Calculated properties

V6O13 [C2/m], double counting: following, kelvin: 600 by r2SCAN+DMFT at 600 K, paramagnetic -> calculated paramagnetic-phase band gap from dynamical mean-field theory 0.0 eV, maximum persistent local magnetic moment along one axis in the paramagnetic state (DMFT) 0.94 Bohr magnetons, maximum DMFT instantaneous local moment √⟨m_z²⟩ 1.62 Bohr magnetons [lab value: V6O13 (phase not stated): band gap 0.12 eV (100 K, insulating phase, approximate, angle-integrated photoemission gap, soft X-ray photoemission)]
MnCoGa [I4mm], double counting: fixed, kelvin: 600 by r2SCAN+DMFT at 600 K with a fixed double counting, paramagnetic -> calculated paramagnetic-phase band gap from dynamical mean-field theory 0.0 eV, maximum persistent local magnetic moment along one axis in the paramagnetic state (DMFT) 3.16 Bohr magnetons, maximum DMFT instantaneous local moment √⟨m_z²⟩ 3.41 Bohr magnetons
VCo [Pm-3m], double counting: fixed, kelvin: 600 by r2SCAN+DMFT at 600 K with a fixed double counting, paramagnetic -> calculated paramagnetic-phase band gap from dynamical mean-field theory 0.0 eV
wolframite-type MnMoO4, double counting: following, kelvin: 600 by r2SCAN+DMFT at 600 K, paramagnetic -> calculated paramagnetic-phase band gap from dynamical mean-field theory 1.5 eV, maximum persistent local magnetic moment along one axis in the paramagnetic state (DMFT) 4.74 Bohr magnetons, maximum DMFT instantaneous local moment √⟨m_z²⟩ 4.77 Bohr magnetons
Tc3Ni9Ga3Al [P4/mmm], double counting: fixed, kelvin: 600 by r2SCAN+DMFT at 600 K with a fixed double counting, paramagnetic -> calculated paramagnetic-phase band gap from dynamical mean-field theory 0.0 eV, maximum persistent local magnetic moment along one axis in the paramagnetic state (DMFT) 0.53 Bohr magnetons
cubic SrFeO3, double counting: following, kelvin: 600 by r2SCAN+DMFT at 600 K, paramagnetic -> calculated paramagnetic-phase band gap from dynamical mean-field theory 0.0 eV, maximum persistent local magnetic moment along one axis in the paramagnetic state (DMFT) 3.00 Bohr magnetons, maximum DMFT instantaneous local moment √⟨m_z²⟩ 3.29 Bohr magnetons [lab value: SrFeO3 (Pm-3m): band gap 0.0 eV (film, ellipsometry)]
Fe2Co3Ge [P-3m1], double counting: fixed, kelvin: 600 by r2SCAN+DMFT at 600 K with a fixed double counting, paramagnetic -> calculated paramagnetic-phase band gap from dynamical mean-field theory 0.0 eV, maximum persistent local magnetic moment along one axis in the paramagnetic state (DMFT) 2.55 Bohr magnetons, maximum DMFT instantaneous local moment √⟨m_z²⟩ 2.77 Bohr magnetons
HfCoGe [Pnma], double counting: fixed, kelvin: 600 by r2SCAN+DMFT at 600 K with a fixed double counting, paramagnetic -> calculated paramagnetic-phase band gap from dynamical mean-field theory 0.0 eV, effective mass enhancement from dynamical mean-field theory 1.36, DMFT electronic specific heat coefficient per formula unit 8.5 mJ/(mol K²), maximum persistent local magnetic moment along one axis in the paramagnetic state (DMFT) 0.25 Bohr magnetons
CaCoO3 [Cmcm], u: 10.0, double counting: following, kelvin: 600 by r2SCAN+DMFT at 600 K with U = 10 eV, paramagnetic -> calculated paramagnetic-phase band gap from dynamical mean-field theory 0.0 eV
La2Co2Te [P6_3/mmc], double counting: fixed, kelvin: 600 by r2SCAN+DMFT at 600 K with a fixed double counting, paramagnetic -> calculated paramagnetic-phase band gap from dynamical mean-field theory 0.0 eV
YCo3B2 [P6/mmm], double counting: fixed, kelvin: 600 by r2SCAN+DMFT at 600 K with a fixed double counting, paramagnetic -> calculated paramagnetic-phase band gap from dynamical mean-field theory 0.0 eV [lab value: YCo3B2 (P6/mmm): band gap 0 eV (a metal, no gap)]
SrCoO3 [C2/m], u: 8.1, double counting: fixed, kelvin: 600 by r2SCAN+DMFT at 600 K with U = 8.1 eV and a fixed double counting, paramagnetic -> calculated paramagnetic-phase band gap from dynamical mean-field theory 0.0 eV, maximum persistent local magnetic moment along one axis in the paramagnetic state (DMFT) 0.81 Bohr magnetons, maximum DMFT instantaneous local moment √⟨m_z²⟩ 1.53 Bohr magnetons
MnCuAl2 [P4/mmm], double counting: fixed, kelvin: 600 by r2SCAN+DMFT at 600 K with a fixed double counting, paramagnetic -> calculated paramagnetic-phase band gap from dynamical mean-field theory 0.0 eV, maximum DMFT instantaneous local moment √⟨m_z²⟩ 2.74 Bohr magnetons
Fe9Co7 [Pm-3m], double counting: fixed, kelvin: 600 by r2SCAN+DMFT at 600 K with a fixed double counting, paramagnetic -> calculated paramagnetic-phase band gap from dynamical mean-field theory 0.0 eV, maximum persistent local magnetic moment along one axis in the paramagnetic state (DMFT) 2.31 Bohr magnetons, maximum DMFT instantaneous local moment √⟨m_z²⟩ 2.61 Bohr magnetons
FeCoSi [Pnma], j: 1.0, double counting: fixed, kelvin: 600 by r2SCAN+DMFT at 600 K with J = 1 eV and a fixed double counting, paramagnetic -> calculated paramagnetic-phase band gap from dynamical mean-field theory 0.0 eV, maximum DMFT instantaneous local moment √⟨m_z²⟩ 2.04 Bohr magnetons
orthorhombic CaVO3 [Pnma], double counting: following, kelvin: 600 by r2SCAN+DMFT at 600 K, paramagnetic -> calculated paramagnetic-phase band gap from dynamical mean-field theory 0.0 eV